Simulation summary

[hybrid DFT (HSE06)] PbO (space group P42/mmc): computed bandgap = 0.00 eV; vs experimental value: PbO (P4/nmm): band gap 1.94 eV (300 K, optical absorption)
[PBEsol+D3] InGaPSb (space group Pmm2): mean atomic volume = 26.9 Å³ per atom